[HSE06] BiLu5Te4 (Immm): formation energy from the elements = -1.2 eV per atom
[PBEsol] dimanganese boride (I4/mcm): density of electronic states g(E) within roughly 0.2 eV on either side of the Fermi level = 0.792 states/eV per atom
[HISS] HgTe (P63/mmc) (remark: doubtful: it relaxed to a cell whose proportions differ from the given one's by over 8%): density of electronic states g(E) within roughly 0.2 eV on either side of the Fermi level = 0.087 states/eV per atom
[MACE-MPA-0 (machine-learned potential)] AuAgLa6O12 (C2/m), (001) biaxial strain, ε = -3%: E(ε) − E(0) = 21.37 meV atom⁻¹, average of the two in-plane principal stresses (tension taken as positive) = -7.330 GPa
[B1WC] ScPb2TaO6 (P21/c) (remark: doubtful: it includes the strain energy of another functional's geometry): relative energy E_rel (reference: Fm-3m structure) = -21.06 meV atom⁻¹
[evGW0@r2SCAN] Al5ScIn2N8 (Cm): calculated band gap = 3.4 eV
[PBEsol] Al2ZnB6 (P6/mmm), in the unit cell of MgAl2B6: density of electronic states g(E) within roughly 0.2 eV on either side of the Fermi level = 0.105 states/eV per atom
[HSE12+SOC] Ga5IrU (P4/mmm), uniaxially strained by +1.5% along [100]: calculated band gap = 0.0 eV
[PBEsol+SOC] Ni2NpSi2 (I4/mmm): magnetic moment = 0.0 μB/atom
[PBEsol] FeAl5V2 (Cmmm), at p = 2.5 GPa: V/N = 14 Å³/atom
[TM] Heusler Co2MnSi, (001) biaxial strain, ε = -2.4%: calculated band gap = 0.0 eV [measured: unstrained Co2MnSi (full-Heusler, Fm-3m): band gap 0 eV (metallic, no gap)]
[OFR2] MnCo5Ga2 (I4/mmm), +2% biaxial strain in the (110) plane: magnetic moment = 1.2 μB/atom
[PBEsol] IrCuLa2As2O2 (P-4m2), (001) biaxial strain, ε = -1.5%: V/N = 17 Å³/atom
[LDA] PdSi2 (C2/m) (remark: doubtful: it includes the strain energy of another functional's geometry): formation energy from the elements = -0.2 eV per atom
[PBEsol] CdAuKS2 (P2/c), uniaxially strained by +0.5% along [100]: V/N = 25 Å³/atom
[HSE06] GaCuPd2 (P4/mmm), (001) biaxial strain, ε = +1.6%: calculated band gap = 0.0 eV
[PET-OMat-S (machine-learned potential)] AgIn5SeS7 (R3m): V/N = 24 Å³/atom
[PBEsol] RuSbP (Pmn21): incompressibility = 162 GPa
[MACE-MPA-0 (machine-learned potential)] Ni2PdSi4 (R-3m): formation energy from the elements = -0.4 eV per atom
[HSE06] RhFeBi2O8 (Cmmm): magnetic moment = 0.4 μB/atom
[r2SCAN] Cr2Ir3Pt3 (Fmmm): calculated band gap = 0.0 eV
[SOGGA] C4H5N3O5 (P-1) (remark: doubtful): directionally averaged hole effective mass (harmonic mean) = 3.608 m_e
[PBEsol] Ir3GaGe2 (P6/mmm), on the lattice of Co3GaGe2: density of electronic states g(E) within roughly 0.2 eV on either side of the Fermi level = 0.457 states/eV per atom
[BEEF-vdW] HgZrMg (P4/nmm): minimum optical phonon frequency ω_min at the Γ point (imaginary modes negative) = 42.22 cm-1
[PBEsol] Sn4Cu3Ag9 (Pm): formation energy from the elements = 0.0 eV per atom
[PET-OMat-S (machine-learned potential)] Cr3Ge5Se2Te6 (Cm): formation energy from the elements = -0.1 eV per atom
[SCAN] CrVO4-type PVO4 (Cmcm), UUDD spin arrangement: magnetic moment = 0.0 μB/atom
[PBEsol] Fe3Ge (Pm-3m), (001) biaxial strain, ε = +2%: density of electronic states g(E) within roughly 0.2 eV on either side of the Fermi level = 0.787 states/eV per atom, average Fermi velocity = 2.352 10⁵ m/s, degree of spin polarisation around EF = -64.91 %, highest spin moment of any atom = 2.240 Bohr magnetons, E(ε) − E(0) = 3.579 meV atom⁻¹, average of the two in-plane principal stresses (tension taken as positive) = 2.269 GPa [measured: unstrained Fe3Ge (Pm-3m): ordered moment 2.2 μB (for Fe, magnetization and Mossbauer spectroscopy)]
[r2SCAN] FeTlSi3O8 (P-1): magnetic moment = 0.0 μB/atom
[r2SCAN] rhodochrosite (manganese carbonate) (R-3c), uniaxially strained by +2% along [0001]: unit-cell edge length a = 4.752 angstrom, unit-cell edge length c = 15.82 angstrom, crystallographic density Dx = 3.701 g/cm^3, mean nearest-neighbour (NN) spacing = 1.471 angstrom, shortest center-to-vertex distance in the O coordination polyhedron = 1.292 angstrom, distance from O to its farthest first-shell neighbor = 1.292 angstrom [measured: unstrained MnCO3 (rhodochrosite, R-3c): a = 4.768, c = 15.635 Å (single crystal, X-ray diffraction), density 3.6 g/cm³]
[r2SCAN] Zr3MgN (Pm-3m): formation energy from the elements = -0.8 eV per atom
[PET-OMAD-S (machine-learned potential)] NbBaAs2 (R-3m): incompressibility = 79 GPa